[r2SCAN meta-GGA] Hf3ZrBN3 (100) surface (space group Pm-3m): adsorption energy of CO by r2SCAN = -1.276 eV
[r2SCANh] Ag8Rh7AsS16 (space group Cm): net moment = 0.00 μB per atom
[the study of adsorption in the RPA (on RPBE's orbitals and r2SCAN+rVV10's structures)] La2PbTe (space group P4/mmm), (110) surface, sites: 2: adsorption energy of CO in the RPA = -0.36 eV, energy of CO on one atom less that at its best other site, in the RPA = -0.20 eV
[r2SCAN meta-GGA] Heusler Ni2ZrSn, H interstitial: binding energy of one added H atom = -0.41 eV, volume that one added H atom takes up = 3.5 Å³, change of the cell's net moment with one H atom added = 0.00 μB
[r2SCAN+rVV10] CsHg2 (space group Imma): elongation of the equilibrium shape = 1.33, flatness of the equilibrium shape = 1.074, share of the equilibrium shape on its main form of face = 50 %, mean surface energy of the equilibrium shape = 0.28 J/m², formation energy of a 5 nm particle = -0.201 eV per atom, sphericity of the equilibrium shape = 0.91
[r2SCAN meta-GGA] B2 ScCd: density = 5.99 g/cm³, energy above competing phases = -66 meV/atom, cohesive energy = 2.87 eV/atom, states at Fermi level = 0.80 per eV per atom
[r2SCAN, against HSE06's band edges] magnesium heptaboride (space group Imma), Na incorporated on the Mg sublattice: defect's deepest level, from the nearer band edge = 0.79 eV, defect's acceptor level, above the valence-band top = 0.79 eV, defect's classical barrier to capture = 0.41 eV, peak energy of the acceptor's emission = 0.89 eV
[r2SCAN meta-GGA] CeRhZn2 (110) surface (space group Cmcm): work function = 2.26 eV
[r2SCANh] Sr2CeIrO6 (space group P21/c): calculated band gap = 0.96 eV [observed: band gap 0.3 eV (activation fit to high-temperature resistivity)]
[r2SCAN meta-GGA] Sr3GaO (space group Pm-3m): energy of formation = -1.37 eV per atom
[r2SCAN meta-GGA] TaPt6Al (113) surface (space group P4/mmm): surface energy = 2.02 J/m²
[r2SCAN meta-GGA] Cu2SiO3 (space group P212121), (011) surface: ionization potential = 5.47 eV